Computed values

VNi2Ag (space group P4/mmm) was studied in HISS, where its volume equals 12.6 Å³ per atom.
ordered AlP0.5As0.25Sb0.25 (space group R3m, no. 160) (at 4 GPa) was studied in r²SCAN, where its volume equals 22.1 Å³ per atom.
Within LDA, Hf3ZrN (space group Pm-3m, no. 221) is found to have a volume of 17.3 Å³ per atom.
Within GGA-PBEsol, ordered Ga0.75Al0.25P0.25As0.75 (space group Amm2, no. 38) is found to have a volume of 22.0 Å³ per atom.
Mn2Al2SiGe (space group Imma) was studied in SevenNet-l3i5 (machine-learned potential), where its volume equals 14.5 Å³ per atom.
Within r²SCAN, AgAuO2 (space group Pmmm) is found to have a volume of 15.1 Å³ per atom.
Sr2CuGe (space group Amm2) was studied in GGA-PBEsol, where its volume equals 27.7 Å³ per atom.
Ba4Au2CuAgAs4 (space group Imm2, no. 44) was studied in HSE06, where its volume equals 27.1 Å³ per atom.
Within HSE06, CoGeSTe (space group Cm) is found to have a volume of 19.6 Å³ per atom.
Zr3Ti3Ge2As (space group P-62m, no. 189) was studied in GGA-PBEsol, where its volume equals 17.5 Å³ per atom.
In4SiO8 (space group C2/m, no. 12) was studied in MACE-MPA-0 (machine-learned potential), where its volume equals 13.6 Å³ per atom.
AlN (space group F-43m, no. 216) (ε_biax = +1.5% in the (001) plane) was studied in PET-OMat-S (machine-learned potential), where its volume equals 10.8 Å³ per atom. As measured, unstrained AlN (P63mc) has a volume of 10.43 Å³/atom (diffraction).